Benchmark for C15H12BrFN2O4 (P1)

Volume. Calculations give 10.11 Å³/atom with r2SCAN+rVV10. Experiment gives 10.53 Å³/atom (100 K, diffraction).